WC predicts that orthorhombic Cl2HfN2Ti in #25 (remark: doubtful: it includes the strain energy of another functional's geometry) has a ΔH_f of -1.8 eV atom⁻¹.

PBEsol predicts that sphalerite (SZn) (+0.8% [111] uniaxial strain) has a unit-cell edge length a of 5.366 Å, a density of 4.189 g/cm³, a mean NN distance of 2.322 Å, a shortest Zn–neighbor distance in the first coordination shell of 2.322 Å, a longest Zn–X distance (X = first-shell neighbor) of 2.328 Å and an average Poisson strain of -0.195 %. Experimentally, unstrained SZn (sphalerite, F-43m) has a density of 4.09 g/cm³. Experimentally, unstrained SZn (zincblende, F-43m) has a = 5.406 Å.

GW (G₀W₀@PBE) predicts that cubic BaO3Ti in #221 (fixed PbTiO3 cell) has a theoretical E_gap of 3.2 eV. As measured, unstrained BaO3Ti (Pm-3m) has a band gap of 3.41 eV (thermal gap from high-temperature equilibrium conductivity (above 600 C), conductivity minimum vs PO2).

PBEsol gives cubic BN in #216 (biaxially strained by +3% in the (111) plane) a cell volume per atom of 6 Å³/atom. When unstrained BN (F-43m) is measured, the volume is 5.91 Å³/atom (diffraction).

r2SCAN predicts that triclinic CuLi2O8W2 in #2 (+3% [100] uniaxial strain) (remark: doubtful) has a hole effective mass (harmonic mean over directions) of 1.567 m₀.

SevenNet-0 (machine-learned potential) predicts that rhombohedral LuO3Y in #155 (biaxially strained by +1% in the (11-20) plane) has a cell volume per atom of 14 Å³/atom.

SevenNet-0 (machine-learned potential) predicts that Fe4Co3Ni in Cmmm (+0.75% uniaxial strain along [010]) (remark: doubtful: it relaxed to a cell whose proportions differ from the given one's by over 8%) has a cell volume per atom of 12 Å³/atom.

PBEsol gives rhombohedral SSeZn2 in #160 a ΔE relative to P3m1 of -1.71 meV atom⁻¹.

PBE predicts that a two-dimensional crystal of CdCl2 (-0.8% equibiaxial in-plane strain) has a theoretical E_g^dir of 3.945 eV.

r2SCAN gives a two-dimensional crystal of Bi2S3 an E_vac − E_VBM of 6.7 eV.

PET-OMAD-S+D3(BJ) (machine-learned potential) predicts that Ga2Al2Se3S in P3m1 (at 3 GPa) has a cell volume per atom of 21 Å³/atom.

PBE predicts that tetragonal BaP2Ru2 in #139 has a cell volume per atom of 20 Å³/atom.

PBEsol gives t-O2Zr a static dielectric constant κ of 50. Experiment gives it a static permittivity of 26 (tetragonal, ceramic, 298 K, at 100 kHz).

revPBE gives Li2Fe2PAs in P4mm (+3% biaxial strain in the (110) plane) a density of states within about 0.2 eV of the Fermi energy of 0.567 states/eV per atom.

PBEsol gives CsAuSe in Cmcm (+1.5% biaxial strain in the (001) plane) a hole effective mass (harmonic mean over directions) of 0.782 m₀, an energy relative to the unstrained structure of 1.157 meV atom⁻¹ and a mean biaxial stress (tension positive) of 0.355 GPa.

MACE-MPA-0 (machine-learned potential) gives NiPt3Si4 in Pm (+2.4% biaxial strain in the (001) plane, other dimensions held) an energy relative to the unstrained structure of 18.56 meV atom⁻¹ and a mean biaxial stress (tension positive) of 7.975 GPa.

GFN1-xTB (tight binding) gives zinc-blende AsIn in #216 (remark: without LO-TO splitting) a highest-frequency Γ mode without LO–TO splitting of 228 cm^-1. Measurements on it find a highest zone-centre phonon of 217 cm⁻¹ (at room temperature, by Raman scattering).

PBE+D3(BJ) predicts that In3GaSe4 in P3m1 has a lowest optical-branch frequency at the BZ center (negative for an imaginary mode) of 18.60 cm^-1.

PBEsol predicts that SiCO4 in C2 (at 2.5 GPa) (remark: doubtful) has an electron band mass of 3.71 m₀.

PET-OMat-S (machine-learned potential) predicts that trigonal CrN2Ru in #156 has an elastic constant C44 of 30.07 GPa, a Poisson's ratio (Voigt–Reuss–Hill average) of 0.424, a longitudinal sound speed in the polycrystalline material of 6.100 km s⁻¹, an isotropic aggregate V_S of 2.216 km s⁻¹ and a Debye temperature from elastic constants of 336.4 K.

LDA (VWN) gives TaVN2 in Pmm2 a density of states within about 0.2 eV of the Fermi energy of 0.107 states/eV per atom.

SevenNet-l3i5 (machine-learned potential) gives MgCdZn2Se4 in P3m1 a ΔH_f of -0.8 eV atom⁻¹.

vdW-DF2 gives LiBiO2 in P4mm (+4.5% biaxial strain in the (100) plane) a theoretical E_gap of 1.4 eV.

LDA predicts that tetragonal CoMn2Ni in #123 has a cell volume per atom of 11 Å³/atom.